In2Ga2PSb2As (P1); PET-MAD-S 1.6+D3(BJ) (machine-learned potential); Hill-averaged shear modulus GH: 30.12 GPa; modulus of elasticity (Hill average): 76.58 GPa; highest Gamma-point phonon wavenumber of the calculated cell: 334.7 cm-1; energy of mixing ΔE_mix (reference states: In2Ga2PAs3 and In2Ga2PSb3, both in space group C2): 5.431 meV/atom; ν_VRH: 0.271; hardness (Vickers, empirical estimate): 4.548 GPa
rutile GeO2; DFT (PBE); cell parameter a: 4.488 Å; lattice parameter c: 2.911 Å; D_calc: 5.928 g/cc; mean nearest-neighbor separation: 1.903 Å; shortest nearest-neighbor distance: 1.903 Å [lab value: a = 4.4, c = 2.9 Å (tetragonal), density 6.2777 g/cm³ (rutile, 298 K, X-ray density)]
ZrTi3O8 (Pm), Nb substituting for Ti (site 3 of 3), 1 in 6; DFT (PBEsol); substitution energy E_sub: 1.77 eV
AlB2 (P6/mmm), (11-20) surface, 10.5 Å film; DFT-LDA; WF: 4.94 eV
anatase (TiO2), (100) slab, 3.8 Å slab; DFT (PBEsol); electron affinity (EA): 4.82 eV [lab value: TiO2 (anatase, I41/amd): electron affinity 3.9 eV]
GaAl3N4 (gallium aluminum nitride) (P-42m), neutral Ga on the Al site (site 1 of 2), in-plane strain: -3% biaxial, plane: (001), cell size: 32 atoms, μi = μi(pure element); SevenNet-l3i5 (machine-learned potential); defect formation enthalpy ΔHf: 1.92 eV
CoNiSi2 (cobalt nickel silicide) (Pmn2_1), (100) slab, 6.3 Å slab; DFT (PBEsol); DOS within ~0.2 eV of EF: 0.508 states/eV per atom
Sr-Hg-Bi compound Sr2HgBi2 (Ibam); DFT (PBEsol); DOS within ~0.4 eV of EF: 0.233 states/eV per atom
Li2Mg3As2Se (P4/mmm), neutral Mg vacancy (6-fold site), 32-atom supercell, elemental reference states; DFT (PBEsol); defect formation enthalpy ΔHf: 2.62 eV
Sc3Ga2N5 (C2/m); DFT-LDA (remark: without LO-TO splitting); top zone-centre optical mode: 621 cm-1
MgZn5O6 (magnesium zinc oxide) (P31m), neutral Zn vacancy (site 1 of 2), 36-atom simulation cell; DFT (PBE); mean outward displacement of first-shell atoms from the defect site: 0.222 Å; displacement d_max of the most displaced host atom: 0.244 Å
pyrite-type PtSb2 (Pa-3), neutral Sb vacancy, 24-atom simulation cell; DFT (r2SCAN); DOS within ~0.4 eV of EF: 0.249 states/eV per atom
Ir5CoAl6 (Cmmm), (010) surface, 19.1 Å film; DFT (PBE); mean nearest-neighbor separation: 2.537 Å; film thickness measured between the outermost atomic centers: 17.16 Å; shortest nearest-neighbor distance: 2.470 Å
W-Pb compound WPb2 (P6_222); DFT (PBE); DOS within ~0.2 eV of EF: 0.706 states/eV per atom
Ti-Mg compound TiMg (Pm-3m), (110) slab, 7.1 Å slab; PW91; DOS within ~0.2 eV of EF: 1.722 states/eV per atom
NaAuTe (sodium gold telluride) (P6_3/mmc); PET-OMat-S (machine-learned potential); V/N: 27.9 Å^3/atom [lab value: volume 25.54 Å³/atom (diffraction)]
VMoCo2Si2 (vanadium molybdenum cobalt silicide) (Pmn2_1), (100) slab, 3.5 Å slab; DFT (PBEsol); WF: 4.73 eV
Zr-Ir compound Zr2Ir (I4/mcm), (101) slab, 4.3 Å slab; PET-OMAD-S (machine-learned potential); surface energy: 1.77 J/m2
In2Ga4P3Sb3 (Pmm2), neutral In on the Ga site (next to 4 P), 24-atom simulation cell; DFT (PBEsol); DOS within ~0.4 eV of EF: 0.048 states/eV per atom
orthorhombic LaInO3 (Pnma), (100) slab, 5.9 Å slab; DFT (PBEsol); electron affinity (EA): 3.16 eV
ferroelectric LiNbO3, (11-20) slab, 7.7 Å slab; SevenNet-0 (machine-learned potential); surface energy: 0.95 J/m2
orthorhombic PdSi, (010) slab, 3.5 Å slab; DFT (PBEsol); DOS within ~0.2 eV of EF: 0.508 states/eV per atom
PdNiSi2 (palladium nickel silicide) (P2_1/m), (010) slab, 6.8 Å slab; DFT-LDA; WF: 4.88 eV
TaWMo2Se8 (tantalum tungsten molybdenum selenide) (P-6m2), neutral W on the Mo site, 36-atom simulation cell; PBE+D3(BJ); mean outward displacement of first-shell atoms from the defect site: 0.002 Å; displacement d_max of the most displaced host atom: 0.005 Å
BaCd2SbBi (P3m1); DFT (PBE) (remark: doubtful); DOS within ~0.2 eV of EF: 0.064 states/eV per atom
SnGeTe2, isolated sheet; DFT (PBEsol) (remark: doubtful); electron affinity (EA): 3.26 eV
InGa7Se8 (indium gallium selenide) (Pm); PBE+D3(BJ); ΔHf: -0.55 eV atom⁻¹
PtSSe (P-3m1), isolated sheet, N = 4 layers; PBE+D3(BJ); electron affinity (EA): 4.47 eV
PdSe2 (palladium selenide) (Pa-3); WC; DOS within ~0.4 eV of EF: 0.558 states/eV per atom
3R-WS2 (R3m), isolated sheet, 1-layer slab; PBE+D3(BJ); theoretical VBM–CBM gap: 1.92 eV [lab value: WS2 (3-layer polytype, R3m): optical gap 1.7 eV (nanostructure, 2 layers, photoluminescence)]
HgTe (mercury telluride) (P3_221), (10-10) slab, 13.0 Å slab; DFT (PBEsol); electron affinity (EA): 4.05 eV [lab value: HgTe (F-43m): electron affinity 5.5 eV]
Mg2Zn3S3Se2 (R3m), (11-20) slab, 5.9 Å slab; PW91; electron affinity (EA): 2.98 eV